Calculated properties

| Crystal | Space group | Case | Theory | Remark | Result | lab value |
|---|---|---|---|---|---|---|
| PbI2 | - | 2D sheet, +1% biaxial strain in its plane | GGA-PBEsol | - | strain energy 0.664 meV atom⁻¹; average in-plane stress (tensile positive) 0.181 N/m | - |
| Na6CSe | P-6m2, No. 187 | - | revTPSS | doubtful: it includes the strain energy of another functional's geometry | formation energy from the elements 0.08 eV atom⁻¹ | - |
| Ta3V7Ge6 | P-62m, No. 189 | - | r²SCAN | doubtful: it includes the strain energy of another functional's geometry | formation energy from the elements -0.39 eV atom⁻¹ | - |
| TiGeC2 | P3m1 | - | GGA-PBE | doubtful: it includes the strain energy of another functional's geometry | formation energy from the elements 0.17 eV atom⁻¹ | - |
| rutile VO2 | P4_2/mnm, No. 136 | -2% uniaxial strain along [001] | DFT-LDA | doubtful | strain energy 3.675 meV atom⁻¹; σ (uniaxial, tension positive) -2.798 GPa | - |
| CoNiCu | I4mm, No. 107 | -2% biaxial strain in the (100) plane | EAM (force field) | - | strain energy 9.067 meV atom⁻¹; average in-plane normal stress (+ tensile, − compressive) -6.628 GPa | - |
| ordered AlP0.75As0.25 | I-42m, No. 121 | - | PET-OMAD-S (machine-learned potential) | without LO-TO splitting | highest-frequency Γ mode without LO–TO splitting 426 1/cm | - |
| ordered SbOBr0.5I0.5 | P4mm, No. 99 | - | PBE+D3 | - | shear modulus (VRH average) 14.45 GPa; VRH Young's modulus 38.71 GPa; elastic stiffness coefficient c11 112.9 GPa; elastic stiffness coefficient c12 50.83 GPa; elastic stiffness coefficient c13 20.07 GPa | - |
| Pd2Au3Cu2Si3 | P2/m | -1.6% uniaxial strain along [010] | GGA-PBE | - | calculated band gap 0.00 eV | - |
| PbSe | Fm-3m | on the lattice of BaSe | PET-OMAD-S (machine-learned potential) | - | bulk modulus B 16 GPa | unstrained PbSe (clausthalite, Fm-3m): bulk modulus = 54 GPa |
| wurtzite InN | P6_3mc, No. 186 | +0.5% biaxial strain in the (11-20) plane | GFN1-xTB (tight binding) | - | strain energy 0.340 meV atom⁻¹; average in-plane normal stress (+ tensile, − compressive) 0.621 GPa | - |
| ordered Sn0.5Ge0.25Si0.25 | Pmm2, No. 25 | +1% uniaxial strain along [001] | DFT-LDA | - | calculated band gap 0.00 eV | - |
| Cu2Co2N | P4/mmm, No. 123 | - | GGA-PBE | - | formation energy from the elements 0.40 eV atom⁻¹ | - |
| MgAl2CGe | P3m1, No. 156 | - | r²SCAN | - | DOS near EF (about ±0.2 eV) 0.166 states/eV per atom | - |
| Sb3B5N8 | P3m1, No. 156 | on the lattice of Al3B5N8 | r2SCAN+D3(BJ)-ATM+SOC | - | DOS near EF (about ±0.4 eV) 0.090 states/eV per atom | - |
| MgCo2O3 | P3m1, No. 156 | - | LDA+U | not the ground state | volume 11.6 Å^3/atom | - |
| AgH | P6_3mc, No. 186 | - | GGA-PBEsol | - | ρ 8.333 g/cm^3; average nearest-neighbor distance ⟨dNN⟩ 1.916 Å; lattice parameter a 3.149 Å; lattice parameter c 5.052 Å; average distance from the H site to its 4 nearest neighbors 1.917 Å | - |
| Ba2MgTe3 | P-6 | - | GGA-PBEsol | doubtful | hole effective mass (harmonic mean over directions) 0.936 m_e | - |
| gamma-Ca2SiO4 | - | -1.5% biaxial strain in the (001) plane | GGA-PBEsol | - | hole effective mass (harmonic mean over directions) 3.341 m_e; strain energy 3.504 meV atom⁻¹; average in-plane normal stress (+ tensile, − compressive) -2.509 GPa | - |
| ordered In0.25Ga0.25Al0.5N | P3m1, No. 156 | -2% biaxial strain in the (0001) plane | r²SCAN | - | calculated band gap 1.42 eV | - |
| CsKCl2 | Cmcm | - | GGA-PBE | - | effective mass of electrons 0.45 m_e | - |
| rhombohedral Bi2Se3 | R-3m, No. 166 | - | PBE+D3(BJ) | doubtful: the gap is so narrow that the bands may be crossed or inverted | calculated lowest direct band-gap energy E_dir 0.143 eV | band gap = 0.28 eV (tetradymite type) |
| Mn3Ru3AsP2 | P-6, No. 174 | - | PET-OMat-S (machine-learned potential) | - | volume 13.6 Å^3/atom | - |
| In2YAlN4 | P1 | - | HSEsol | doubtful: it includes the strain energy of another functional's geometry | energy relative to the ordered I-4 structure -3.488 meV atom⁻¹ | - |
| Cs2TiF6 | P-3m1 | -1.5% biaxial strain in the (0001) plane | GGA-PBEsol | - | lattice parameter a 6.058 Å; lattice parameter c 5.077 Å; ρ 4.401 g/cm^3; average nearest-neighbor distance ⟨dNN⟩ 2.142 Å; minimum first-shell distance around Cs 3.074 Å; largest Cs–ligand distance in the first coordination shell 3.251 Å | unstrained Cs2TiF6 (P-3m1): density = 4.1 g/cm³; unstrained Cs2TiF6 (hexagonal, P-3m1): a = 6.15, c = 4.96 Å (X-ray diffraction) |
| In2Ga2SbBi3 | Pm, No. 6 | -2.4% biaxial strain in the (001) plane | MACE-MPA-0 (machine-learned potential) | - | volume 29.1 Å^3/atom | - |
| 2H-CuInO2 | P63/mmc | -3.6% biaxial strain in the (0001) plane, other dimensions held | r2SCAN+rVV10 | - | minimum optical phonon frequency ω_min at the Γ point (imaginary modes negative) 24.09 1/cm | - |
| LaScSi2O7 | C2 | - | GGA-PBEsol | - | volume 12.7 Å^3/atom | - |
| H2CdGeO4 | Pm, No. 6 | -3% biaxial strain in the (001) plane, other dimensions held | GGA-PBEsol | - | hole effective mass (harmonic mean over directions) 1.481 m_e; strain energy 18.58 meV atom⁻¹; average in-plane normal stress (+ tensile, − compressive) -11.46 GPa | - |
| ScInGa2O6 | R3 | +2.4% biaxial strain in the (0001) plane | GGA-PBEsol | doubtful | hole effective mass (harmonic mean over directions) 2.055 m_e | - |
| Co3NiSi8 | C2/m | +1.5% biaxial strain in the (100) plane | GGA-PBEsol | - | DOS near EF (about ±0.4 eV) 0.276 states/eV per atom; strain energy 6.464 meV atom⁻¹; average in-plane normal stress (+ tensile, − compressive) 5.357 GPa | - |
| h-WO3 | P6/mmm, No. 191 | - | GGA-PBEsol | - | volume 14.8 Å^3/atom | volume = 14.99 Å³/atom (diffraction) |